PBEsol predicts that Ag2CdSnS2Se2 (Fmm2, No. 42) (remark: doubtful: two programs disagree under PBEsol) has a direction-averaged lattice contribution to the thermal conductivity at 300 K of 0.995 W/(m·K) and a lattice thermal conductivity (κ_xx + κ_yy + κ_zz)/3 at 300 K with one isotope per element of 0.999 W/(m·K).
PET-MAD-S 1.6+D3(BJ) (machine-learned potential) predicts that zinc silver indium telluride (Zn2AgInTe4) (I-42m, No. 121) has a direction-averaged lattice contribution to the thermal conductivity at 300 K of 3.644 W/(m·K), a phonon thermal conductivity κ_ph in the plane normal to c at 300 K of 3.862 W/(m·K), a c-axis lattice thermal conductivity at 300 K of 3.209 W/(m·K) and a lattice thermal conductivity (κ_xx + κ_yy + κ_zz)/3 at 300 K with one isotope per element of 3.679 W/(m·K).
As measured, MgSiN2 (Pna21) has a thermal conductivity of 23 W/(m K) (polycrystal, 300 K), a thermal conductivity of 23 W/(m K) (ceramic, 300 K) and a thermal conductivity of 21.9 W/(m K) (ceramic). PET-OMat-S+D3(BJ) (machine-learned potential) predicts that chalcopyrite magnesium silicon nitride has a direction-averaged lattice contribution to the thermal conductivity at 300 K of 57.94 W/(m·K), a phonon thermal conductivity κ_ph in the plane normal to c at 300 K of 60.83 W/(m·K), a c-axis lattice thermal conductivity at 300 K of 52.16 W/(m·K) and a lattice thermal conductivity (κ_xx + κ_yy + κ_zz)/3 at 300 K with one isotope per element of 61.33 W/(m·K).
PET-OMat-S (machine-learned potential) predicts that dilithium cyanamide (I4/mmm, No. 139) has a direction-averaged lattice contribution to the thermal conductivity at 300 K of 13.65 W/(m·K), a phonon thermal conductivity κ_ph in the plane normal to c at 300 K of 13.88 W/(m·K), a c-axis lattice thermal conductivity at 300 K of 13.20 W/(m·K) and a lattice thermal conductivity (κ_xx + κ_yy + κ_zz)/3 at 300 K with one isotope per element of 13.86 W/(m·K).
r2SCAN gives disodium disulfide (P-6m2, No. 187) a direction-averaged lattice contribution to the thermal conductivity at 300 K of 1.755 W/(m·K), a phonon thermal conductivity κ_ph in the plane normal to c at 300 K of 1.816 W/(m·K), a c-axis lattice thermal conductivity at 300 K of 1.635 W/(m·K) and a lattice thermal conductivity (κ_xx + κ_yy + κ_zz)/3 at 300 K with one isotope per element of 1.756 W/(m·K).
PET-OMat-S (machine-learned potential) gives γ-magnesium orthogermanate a direction-averaged lattice contribution to the thermal conductivity at 300 K of 30.16 W/(m·K) and a lattice thermal conductivity (κ_xx + κ_yy + κ_zz)/3 at 300 K with one isotope per element of 31.44 W/(m·K).
r2SCAN predicts that zinc-blende magnesium selenide (F-43m, No. 216) has a direction-averaged lattice contribution to the thermal conductivity at 300 K of 27.38 W/(m·K) and a lattice thermal conductivity (κ_xx + κ_yy + κ_zz)/3 at 300 K with one isotope per element of 30.39 W/(m·K).
Measurements on unstrained AlAs (zincblende, F-43m) find a thermal conductivity of 0.8 W/(cm K), or 80 W/(m K) and a thermal conductivity of 0.91 W/(cm K), or 91 W/(m K) (300 K). PET-OMat-S (machine-learned potential) gives aluminium arsenide (P42/mnm, No. 136) (-3.6% strain applied along the [110] axis) a direction-averaged lattice contribution to the thermal conductivity at 300 K of 21.73 W/(m·K), a phonon thermal conductivity κ_ph in the plane normal to c at 300 K of 17.84 W/(m·K), a c-axis lattice thermal conductivity at 300 K of 29.51 W/(m·K) and a lattice thermal conductivity (κ_xx + κ_yy + κ_zz)/3 at 300 K with one isotope per element of 21.73 W/(m·K).
PET-OMat-S+D3(BJ) (machine-learned potential) predicts that CdI2-type anhydrous magnesium chloride has a direction-averaged lattice contribution to the thermal conductivity at 300 K of 7.654 W/(m·K), a phonon thermal conductivity κ_ph in the plane normal to c at 300 K of 10.61 W/(m·K), a c-axis lattice thermal conductivity at 300 K of 1.749 W/(m·K) and a lattice thermal conductivity (κ_xx + κ_yy + κ_zz)/3 at 300 K with one isotope per element of 7.841 W/(m·K).
r2SCAN gives strontium dioxide (Pna21, No. 33) a direction-averaged lattice contribution to the thermal conductivity at 300 K of 3.639 W/(m·K) and a lattice thermal conductivity (κ_xx + κ_yy + κ_zz)/3 at 300 K with one isotope per element of 3.643 W/(m·K).
Measurements on AlP (F-43m) find a thermal conductivity of 92 W/(m K) (cubic). PBEsol predicts that zinc-blende aluminum monophosphide has a direction-averaged lattice contribution to the thermal conductivity at 300 K of 85.23 W/(m·K) and a lattice thermal conductivity (κ_xx + κ_yy + κ_zz)/3 at 300 K with one isotope per element of 85.23 W/(m·K).
PET-OMAD-S (machine-learned potential) predicts that ordered MgS0.5Se0.5 (R-3m, No. 166) (at 2.5 GPa) has a direction-averaged lattice contribution to the thermal conductivity at 300 K of 6.959 W/(m·K), a phonon thermal conductivity κ_ph in the plane normal to c at 300 K of 6.706 W/(m·K), a c-axis lattice thermal conductivity at 300 K of 7.465 W/(m·K) and a lattice thermal conductivity (κ_xx + κ_yy + κ_zz)/3 at 300 K with one isotope per element of 7.209 W/(m·K).
In experiments on Cu2HgSnTe4 (I-42m), the thermal conductivity is 1.1 W/(m K) (295 K, less the electrons' part, lattice part). r2SCAN predicts that copper mercury tin telluride (Cu2HgSnTe4) (I-42m, No. 121) (remark: doubtful) has a direction-averaged lattice contribution to the thermal conductivity at 300 K of 2.503 W/(m·K) and a phonon thermal conductivity κ_ph in the plane normal to c at 300 K of 2.705 W/(m·K).
PET-OMAD-S (machine-learned potential) gives zinc selenogallate (P-42m, No. 111) a direction-averaged lattice contribution to the thermal conductivity at 300 K of 8.644 W/(m·K), a phonon thermal conductivity κ_ph in the plane normal to c at 300 K of 9.489 W/(m·K), a c-axis lattice thermal conductivity at 300 K of 6.954 W/(m·K) and a lattice thermal conductivity (κ_xx + κ_yy + κ_zz)/3 at 300 K with one isotope per element of 8.976 W/(m·K).
PBEsol predicts that scandium gold germanide (ScAuGe) (F-43m, No. 216) has a direction-averaged lattice contribution to the thermal conductivity at 300 K of 14.87 W/(m·K) and a lattice thermal conductivity (κ_xx + κ_yy + κ_zz)/3 at 300 K with one isotope per element of 14.97 W/(m·K).
PET-OMAD-S (machine-learned potential) gives YIn3Cu4O8 (R-3m) a direction-averaged lattice contribution to the thermal conductivity at 300 K of 7.069 W/(m·K), a phonon thermal conductivity κ_ph in the plane normal to c at 300 K of 5.905 W/(m·K), a c-axis lattice thermal conductivity at 300 K of 9.396 W/(m·K) and a lattice thermal conductivity (κ_xx + κ_yy + κ_zz)/3 at 300 K with one isotope per element of 7.131 W/(m·K).
PET-MAD-S 1.6 (machine-learned potential) gives cobalt arsenide sulfide (P213, No. 198) a direction-averaged lattice contribution to the thermal conductivity at 300 K of 26.91 W/(m·K) and a lattice thermal conductivity (κ_xx + κ_yy + κ_zz)/3 at 300 K with one isotope per element of 27.00 W/(m·K).
PET-MAD-S 1.6 (machine-learned potential) gives BeTe (F-43m) a direction-averaged lattice contribution to the thermal conductivity at 300 K of 75.14 W/(m·K) and a lattice thermal conductivity (κ_xx + κ_yy + κ_zz)/3 at 300 K with one isotope per element of 127.8 W/(m·K).
PET-OMat-S (machine-learned potential) gives TiSiC2 (P-4m2) (at 5 GPa) a direction-averaged lattice contribution to the thermal conductivity at 300 K of 63.94 W/(m·K), a phonon thermal conductivity κ_ph in the plane normal to c at 300 K of 78.94 W/(m·K), a c-axis lattice thermal conductivity at 300 K of 33.95 W/(m·K) and a lattice thermal conductivity (κ_xx + κ_yy + κ_zz)/3 at 300 K with one isotope per element of 68.15 W/(m·K).
Experimentally, TiO2 (I41/amd) has a thermal conductivity of 4.3 W/(m K) (film, 345 nm, along c, 295 K, time-domain thermoreflectance). Experimentally, TiO2 (anatase, I41/amd) has a thermal conductivity of 5.7 W/(m K) (300 nm polycrystalline sputtered film, through-thickness, electrical conductivity below 3 S/m, pulsed light heating thermoreflectance). PBEsol predicts that anatase titanium(IV) oxide (I41/amd, No. 141) ([100]–[001] shear strain: +3%) (remark: doubtful) has a direction-averaged lattice contribution to the thermal conductivity at 300 K of 8.603 W/(m·K), a c-axis lattice thermal conductivity at 300 K of 5.075 W/(m·K) and a lattice thermal conductivity (κ_xx + κ_yy + κ_zz)/3 at 300 K with one isotope per element of 8.628 W/(m·K).
PET-OMat-S (machine-learned potential) gives InB4N5 (Imm2, No. 44) (at 4.5 GPa) a direction-averaged lattice contribution to the thermal conductivity at 300 K of 54.96 W/(m·K) and a lattice thermal conductivity (κ_xx + κ_yy + κ_zz)/3 at 300 K with one isotope per element of 58.52 W/(m·K).
PET-OMat-S (machine-learned potential) gives magnesium orthostannate (Pbam, No. 55) a direction-averaged lattice contribution to the thermal conductivity at 300 K of 6.878 W/(m·K) and a lattice thermal conductivity (κ_xx + κ_yy + κ_zz)/3 at 300 K with one isotope per element of 6.984 W/(m·K).
PET-OMat-S (machine-learned potential) predicts that InGa3P2As2 (P3m1) has a direction-averaged lattice contribution to the thermal conductivity at 300 K of 12.68 W/(m·K), a phonon thermal conductivity κ_ph in the plane normal to c at 300 K of 14.39 W/(m·K), a c-axis lattice thermal conductivity at 300 K of 9.259 W/(m·K) and a lattice thermal conductivity (κ_xx + κ_yy + κ_zz)/3 at 300 K with one isotope per element of 12.84 W/(m·K).
PET-MAD-S 1.6 (machine-learned potential) predicts that ordered Mg0.5Zn0.5O (P4/mmm, No. 123) has a direction-averaged lattice contribution to the thermal conductivity at 300 K of 17.45 W/(m·K), a phonon thermal conductivity κ_ph in the plane normal to c at 300 K of 19.04 W/(m·K), a c-axis lattice thermal conductivity at 300 K of 14.28 W/(m·K) and a lattice thermal conductivity (κ_xx + κ_yy + κ_zz)/3 at 300 K with one isotope per element of 17.95 W/(m·K).